rutile VO2 by DFT (LDA) -> density of states within about 0.2 eV of the Fermi level 0.621 states/eV per atom, spin polarisation near the Fermi level 64.41 %, largest spin moment on one atom 0.758 μB
HfN [Fm-3m, cubic], at the lattice parameters of NbN by DFT-PBE -> density of states within about 0.2 eV of the Fermi level 0.284 states/eV per atom
rock-salt TiN by DFT-PBEsol (remark: without LO-TO splitting) -> top optical phonon 535 cm⁻¹
rhombohedral GeSe by PET-OMat-S (machine-learned potential) -> volume 23.9 Å³ per atom [experiment: GeSe (Pnma): volume 22.57 Å³/atom (diffraction)]
Y3BiO4Se2 [Amm2], +0.5% biaxial strain in the (010) plane by DFT-PBEsol -> theoretical smallest direct gap 2.018 eV
Y5InN6 [C2/m, monoclinic] by SCAN -> theoretical smallest direct gap 1.790 eV
Sr5Ni2V3O14 [P-3m1, trigonal] by PBE+U -> energy of formation -2.54 eV per atom
wurtzite GaP by GW (G0W0@PBEsol) -> theoretical band gap 1.99 eV [experiment: GaP (wurtzite, P63mc): band gap 2.13 eV (nanostructure, 4 K)]
K3BaSe2I [P4/mmm, tetragonal] by DFT-PBEsol -> theoretical band gap 1.02 eV
InGa3Se2S2 [P3m1, trigonal], 3 GPa by PBE+D3(BJ) (remark: doubtful) -> mean electronic relative permittivity 7.966, long-wavelength refractive index (mean over directions) 2.822
ZnSiN2 [R3m, rhombohedral] by DFT-PBEsol -> elastic constant C13 95.60 GPa, elastic constant C33 369.6 GPa, elastic constant C44 76.62 GPa
gamma-In2S3 [P-3m1], -2% biaxial strain in the (0001) plane by PET-OMat-S+D3(BJ) (machine-learned potential) -> volume 21.7 Å³ per atom [experiment: unstrained In2S3 (R-3c): volume 21.83 Å³/atom (diffraction)]
Al3P2As [P3m1, trigonal], under +4.5% shear between [1-100] and [11-20] by GW (G0W0@LDA) -> theoretical band gap 1.49 eV
Sr2OCl2 [Cmmm], at 1.5 GPa by HSE06@PBE -> theoretical smallest direct gap 5.454 eV
ZrHf2SSe5 [P3m1, trigonal], +0.5% [0001] uniaxial strain by r2SCAN+rVV10 -> lattice constant a 3.743 Å, lattice constant c 18.53 Å, density 6.465 g/cm³, mean distance to the nearest neighbour 2.649 Å, shortest distance from Se to its first shell of neighbours 2.667 Å, longest distance from Se to its first shell of neighbours 2.683 Å
Sn3Ge8Si3 [Cm], +0.75% uniaxial strain along [001] by GFN1-xTB (tight binding) -> volume 25.3 Å³ per atom
GeSSe, nanosheet, isotropic in-plane strain of +2% by WC (remark: doubtful) -> electron affinity 6.31 eV
Cs4Pb3GeBr12 [Im-3m, cubic] by DFT-r2SCAN -> volume 39.9 Å³ per atom
ZrCoH3 [Cmcm, orthorhombic] by optB86b-vdW -> density of states within about 0.2 eV of the Fermi level 0.426 states/eV per atom, spin polarisation near the Fermi level 3.25 %, largest spin moment on one atom 0.516 μB
PtSn4 [Ccce, orthorhombic], +2% biaxial strain parallel to (001) by DFT-PBEsol -> longest distance from Sn to its first shell of neighbours 3.074 Å, strain normal to the (001) plane -1.488 %
HgBa2CuO4 [P4/mmm], +1.5% biaxial strain in the (001) plane by DFT (LDA) (remark: without LO-TO splitting) -> top optical phonon 628 cm⁻¹
Hf2NbVN4 [C2/m, monoclinic], -1.6% [010] uniaxial strain by DFT-PBEsol -> longest distance from N to its first shell of neighbours 2.247 Å, mean transverse strain 0.461 %
Mo2SSe3, nanosheet, uniaxial strain of +1% in the sheet plane, transverse to the shortest primitive vector by PBE+rVV10L -> theoretical smallest direct gap 1.498 eV
ZrWMo2N4 [P2/m, monoclinic], +2% biaxial strain parallel to (010) by DFT-PBE -> density of states within about 0.2 eV of the Fermi level 0.476 states/eV per atom, energy relative to the unstrained cell 17.11 meV/atom, mean in-plane stress, positive in tension 12.25 GPa
Au2CdSiS4 [I-42m, tetragonal], 4 GPa by rev-vdW-DF2 -> theoretical smallest direct gap 0.205 eV
BiSb3Se6 [R3m, rhombohedral] by DFT (LDA) -> volume 26.0 Å³ per atom
MgMnOS [Cm, monoclinic] by DFT-r2SCAN (remark: doubtful: it includes the strain energy of another functional's geometry) -> energy of formation -1.74 eV per atom
RuCoNi2Al4 [R-3m], -0.8% biaxial strain in the (0001) plane by DFT (LDA) -> density of states within about 0.2 eV of the Fermi level 0.665 states/eV per atom, largest spin moment on one atom 0.000 μB
PbGa [I-4m2, tetragonal] by DFT-r2SCAN -> density of states within about 0.2 eV of the Fermi level 0.552 states/eV per atom, mean Fermi velocity 10.59 10⁵ m/s
Zr2InN2 [I4/mmm, tetragonal], 2 GPa by DFT (LDA) -> lowest optical phonon at the zone centre (negative if imaginary) 102.3 cm⁻¹
NbWReS6, sheet, +2.4% biaxial strain in its plane by HSE06@PBE -> theoretical band gap 1.36 eV
NaCu4Se3 [P4/mmm] by DFT-PBEsol (remark: without LO-TO splitting) -> top optical phonon 204 cm⁻¹